Ir2 La2 O7 (space group Imma, no. 74)
functional: DFT (r2SCAN)
bulk modulus: 193 GPa

Li1 O3 V1 (space group P21/c, no. 14)
functional: r2SCANh
calculated least direct gap: 4.43 eV
density: 3.00 g/cm³
energy above competing phases: -7 meV/atom
expt.: Li1 O3 V1 (C2/c): band gap 3.1 eV (powder, 295 K, diffuse reflectance); Li1 O3 V1 (monoclinic, C2/c): density 3.0005 g/cm³

cubic CdO2 (space group Pa-3, no. 205)
functional: the study of doping limits (r2SCAN, against HSE06's band edges)
p-type doping limit above the valence-band top: -0.80 eV
n-type doping limit below the conduction-band bottom: 1.25 eV
lower doping limit: -0.80 eV

Be4 Mg1 N3 (space group P-3m1, no. 164)
functional: DFT (r2SCAN)
net magnetic moment: 0.0 μB/atom

Al1 B4 Ti1 V2 (space group P63/mmc, no. 194)
functional: DFT (r2SCAN)
volume: 10 Å³/atom

Al1 Ba1 Cd1 F7 (space group P2/c, no. 13)
functional: hybrid DFT (HSE06)
calculated least direct gap: 7.30 eV

Bi1 Lu3 O8 Rb4 (space group P63/mmc, no. 194)
functional: r2SCAN+rVV10
density: 7.51 g/cm³
energy above competing phases: 28 meV/atom
cohesive energy: 5.23 eV/atom

Ba4 F2 Nb10 O17 Sc2 (space group I4/mmm, no. 139)
functional: DFT (r2SCAN)
net magnetic moment: 0.0 μB/atom

C21 Sc17 Ta4 Ti4 (space group P-1, no. 2)
functional: DFT (r2SCAN)
formation energy: -0.7 eV/atom

TiCuZn7Al7P8S8 (space group R3m)
functional: r2SCANh
calculated band gap: 1.4 eV

Fe3CuAl4 (space group P1)
functional: DFT (r2SCAN)
remark: the magnetic order is undecided
net magnetic moment: 0.0 μB/atom

Ca5 O13 V3 (space group P-6, no. 174)
functional: r2SCAN+U
density: 3.16 g/cm³
energy above competing phases: 7 meV/atom

As4 Fe5 (space group I4/m, no. 87), transition: Curie
functional: r2SCAN linear response, Monte Carlo
Curie temperature by linear response: 781 K

BaLaY4O8 (space group Pmn21)
functional: DFT (r2SCAN)
shear modulus: 66 GPa
Young's modulus: 169 GPa

Cd1 S1 Se1 (space group Pmn21, no. 31)
functional: G₀W₀@r2SCAN (with r2SCAN's spin-orbit coupling added)
calculated least direct gap by G0W0 with spin-orbit coupling: 1.76 eV
calculated excess of the least direct gap over the band gap by G0W0 with spin-orbit coupling: 0.33 eV

(010)-oriented V2 W1 surface (space group Cmme, no. 67)
functional: DFT (r2SCAN)
surface energy: 3.0 J/m2

Ca1 Sn1 Te2 (space group P4/mmm, no. 123)
functional: evGW0
calculated band gap: 0.6 eV

C4 Hf2 Nb1 Ta1 (space group R-3m, no. 166)
functional: DFT (r2SCAN)
net magnetic moment: 0.0 μB/atom

Ag1 Ba2 Cs1 F2 Hg2 Se2 Te2 (space group Cm, no. 8)
functional: G₀W₀@r2SCAN (with r2SCAN's spin-orbit coupling added)
calculated least direct gap by G0W0 with spin-orbit coupling: 2.28 eV
calculated excess of the least direct gap over the band gap by G0W0 with spin-orbit coupling: 0.02 eV

B1 Y1 (space group R-3m, no. 166)
functional: r2SCAN+rVV10
shear modulus: 31 GPa
Young's modulus: 83 GPa

BaSiO3 (space group P212121)
functional: DFT (r2SCAN)
volume: 16 Å³/atom

Nb11WB12 (space group Pm), interstitial O
functional: DFT (r2SCAN)
volume that one added O atom takes up: 9.7 Å³
change of the cell's net moment with one O atom added: 0.00 μB

Cu1 Ga3 Ni4 (space group Cmmm, no. 65)
functional: DFT (r2SCAN)
bulk modulus: 180 GPa

Li4 Mg1 O3 (space group R-3m, no. 166)
functional: DFT (r2SCAN)
shear modulus: 85 GPa
Young's modulus: 202 GPa